{"formula": "MgNiP", "sg": "F-43m", "xc": "r2SCAN", "ΔEf [eV/atom]": -0.48}
{"formula": "LuAuGe", "sg": "F-43m", "case": "non-spin-polarized", "xc": "r2SCAN", "bulk elastic modulus [GPa]": 101}
{"formula": "Sr2Fe2O5", "sg": "Pnma", "xc": "r²SCAN+U", "maximum atomic magnetic moment μ_max [Bohr magnetons]": 3.90, "magnetic polarization J [T]": 0.00, "energy gain of the FM state over the most stable alternative spin configuration [meV per magnetic atom]": -239, "observed": "ordered moment = 4.5 μB (for Fe, 77 K)"}
{"formula": "MnTi2Br6", "sg": "C2/m", "xc": "r²SCAN+U+rVV10", "maximum atomic magnetic moment μ_max [Bohr magnetons]": 4.55, "magnetic polarization J [T]": 0.00}
{"formula": "LaWO3N", "sg": "Ima2", "xc": "PBEsol, at 300 K with vibrations", "PBEsol volume at 300 K including vibrational effects [Å^3/atom]": 16.24}
{"formula": "Cu2MnFeS4", "sg": "I-4", "xc": "r2SCAN", "ΔEf [eV/atom]": -0.60}
{"formula": "SrHgCdF6", "sg": "Imm2", "xc": "HSE06", "calculated bandgap [eV]": 4.58}
{"formula": "SrBiSb", "sg": "P21/m", "xc": "r2SCAN", "ΔEf [eV/atom]": -0.76}
{"formula": "Cr3Ti3O8", "sg": "R-3m", "xc": "r2SCAN", "crystallographic density Dx [g/cc]": 4.61, "energy above the convex hull of competing phases [meV/atom]": 142, "cohesive energy [eV/atom]": 5.95, "density of states at the Fermi energy [per eV per atom]": 0.39}
{"formula": "TlY2AsSe2", "sg": "R-3m", "xc": "r²SCAN+rVV10", "crystallographic density Dx [g/cc]": 6.19, "energy above the convex hull of competing phases [meV/atom]": 30}
{"formula": "NaLiGeS3", "sg": "Cc", "xc": "r²SCAN+rVV10", "ΔEf [eV/atom]": -0.99}
{"formula": "CrTiO3", "sg": "P-1", "xc": "r²SCAN+U+rVV10", "maximum atomic magnetic moment μ_max [Bohr magnetons]": 2.45, "magnetic polarization J [T]": 0.00}
{"formula": "RbV2OTe2", "sg": "P4/mmm", "xc": "r2SCAN", "crystallographic density Dx [g/cc]": 5.35, "energy above the convex hull of competing phases [meV/atom]": -59, "cohesive energy [eV/atom]": 4.31, "density of states at the Fermi energy [per eV per atom]": 0.36}
{"formula": "KTaS3", "sg": "P21", "xc": "r²SCAN+rVV10", "volume per atom [Å^3/atom]": 24.8}
{"formula": "SmNi3Sn2", "sg": "P6/mmm", "xc": "PBE", "density of states at the Fermi energy [per eV per atom]": 0.73}
{"formula": "Li5CuN2", "sg": "P6/mmm", "xc": "PBE", "crystallographic density Dx [g/cc]": 2.38, "energy above the convex hull of competing phases [meV/atom]": -10, "cohesive energy [eV/atom]": 3.12}
{"formula": "Mn2BiSb", "sg": "P63/mmc", "xc": "r2SCAN", "crystallographic density Dx [g/cc]": 7.78, "energy above the convex hull of competing phases [meV/atom]": 50, "cohesive energy [eV/atom]": 2.91, "density of states at the Fermi energy [per eV per atom]": 0.28}
{"formula": "Ba2CoO4", "sg": "P21/c", "xc": "r²SCAN+U", "volume per atom [Å^3/atom]": 17.0, "observed": "volume = 16.64 Å³/atom (293 K, diffraction)"}
{"formula": "B2O3", "sg": "Fdd2", "xc": "r2SCAN", "calculated bandgap [eV]": 6.36, "observed": "B2O3 (amorphous): optical gap = 7.2 eV"}
{"formula": "MnTh3Sb3N3", "sg": "P4/nmm", "xc": "r2SCAN", "crystallographic density Dx [g/cc]": 8.48, "energy above the convex hull of competing phases [meV/atom]": -4, "cohesive energy [eV/atom]": 5.69, "density of states at the Fermi energy [per eV per atom]": 0.08}
{"formula": "KSn2P2", "sg": "P63/mmc", "xc": "r2SCAN", "ΔEf [eV/atom]": -0.31}
{"formula": "Na2LiVH6", "sg": "P21/c", "xc": "r2SCAN", "crystallographic density Dx [g/cc]": 1.77, "energy above the convex hull of competing phases [meV/atom]": 62, "cohesive energy [eV/atom]": 2.47}
{"formula": "BeHfN2", "sg": "P3m1", "xc": "r²SCAN+rVV10", "volume per atom [Å^3/atom]": 10.3}
{"formula": "CsLi3(N3)4", "sg": "C2/m", "xc": "r2SCAN", "crystallographic density Dx [g/cc]": 2.23, "energy above the convex hull of competing phases [meV/atom]": 109, "cohesive energy [eV/atom]": 4.03}
{"formula": "FeTa3O6", "sg": "P63/mcm", "xc": "PBE", "maximum atomic magnetic moment μ_max [Bohr magnetons]": 3.48, "magnetic polarization J [T]": 0.00, "Fermi-level spin polarization magnitude [%]": 0.0, "energy gain of the FM state over the most stable alternative spin configuration [meV per magnetic atom]": -9}
{"formula": "TiNiAs", "sg": "P4/nmm", "xc": "r2SCAN", "volume per atom [Å^3/atom]": 13.8}
{"formula": "Cs2V2HF5", "sg": "Amm2", "xc": "r²SCAN+U", "crystallographic density Dx [g/cc]": 4.23, "energy above the convex hull of competing phases [meV/atom]": 28}
{"formula": "BaHPO4·H2O", "sg": "P1", "xc": "r²SCAN+rVV10", "volume per atom [Å^3/atom]": 11.1}
{"formula": "LiScTl", "sg": "P63/mmc", "xc": "r2SCAN", "ΔEf [eV/atom]": -0.31}
{"formula": "NiMn(TeO3)2", "sg": "P21/c", "xc": "a study of an altermagnet's splitting in HSE06 (with r²SCAN+U's k-mesh correction)", "remark": "from a coarse k-mesh", "average altermagnetic spin splitting (HSE06) [eV]": 0.048}
{"formula": "La2MgBeO5", "sg": "Imma", "xc": "r2SCAN", "ΔEf [eV/atom]": -3.32}
{"formula": "SrLu2BeO5", "sg": "I4/mcm", "xc": "r2SCAN", "high-frequency dielectric constant ε∞": 4.07, "lowest zone-center optical phonon frequency [cm⁻¹]": 86, "highest zone-centre phonon wavenumber with the longitudinal-optical (LO) correction [cm⁻¹]": 849}